{"compound": "orthorhombic Ti3Pd3GeSi2", "space_group": "Imm2, no. 44", "method": "DFT-PBEsol", "remark": "doubtful", "average electron effective mass [m_e]": 1.12}
{"compound": "tetragonal Nb5O2", "space_group": "I4/mmm, no. 139", "method": "HSE06+D3(BJ)", "lowest Γ-point phonon frequency excluding acoustic modes (imaginary reported as negative) [cm⁻¹]": 68.57}
{"compound": "rhombohedral Co3CuAl3", "space_group": "R3m, no. 160", "system": "-1.5% uniaxial deformation along [0001]", "method": "hybrid DFT (HSE06)", "calculated Eg [eV]": 0.00}
{"compound": "monoclinic C5H6O2", "space_group": "P21/c, no. 14", "system": "pressure: 4.5 GPa", "method": "rVV10", "lowest Γ-point phonon frequency excluding acoustic modes (imaginary reported as negative) [cm⁻¹]": 65.90}
{"compound": "monoclinic BaVAs2O8", "space_group": "C2/m, no. 12", "system": "biaxial ε∥ = -0.5%, (001) plane", "method": "DFT (r2SCAN)", "unit-cell edge length a [Å]": 8.168, "b [Å]": 5.417, "c-axis length [Å]": 7.802, "ρ [g/cm^3]": 4.503, "mean NN distance [Å]": 1.794, "shortest center-to-vertex distance in the V coordination polyhedron [Å]": 1.864}
{"compound": "TiSnTeS3", "system": "sheet", "method": "DFT (r2SCAN)", "near-Fermi-level density of states (DOS, window half-width ≈ 0.2 eV) [states/eV per atom]": 0.182}
{"compound": "cubic TiAg", "space_group": "Pm-3m, no. 221", "method": "r²SCAN-L", "atomic volume [A^3/atom]": 17.7, "expt.": "TiAg (P4/mmm): volume 17.17 Å³/atom (diffraction)"}
{"compound": "orthorhombic NbW2Pt2Al4", "space_group": "C222, no. 21", "method": "PET-OMAD-S (machine-learned potential)", "ΔEf [eV per atom]": -0.20}